LaCoGe (space group P4/nmm, #129) by SevenNet-l3i5 (machine-learned potential) -> atomic volume 20.8 Å^3/atom [measured: volume 20.60 Å³/atom (diffraction)]
Nb10Pb7 (space group P-31m, #162), under biaxial strain of -1.6% in the (0001) plane by GGA-PBEsol -> atomic volume 20.4 Å^3/atom
Ca2LaInCu2Se6 (space group Pm, #6) by SevenNet-l3i5 (machine-learned potential) -> atomic volume 25.1 Å^3/atom
Sr2Pt3LiSn4 (space group P-4m2) by GGA-PBEsol -> atomic volume 22.8 Å^3/atom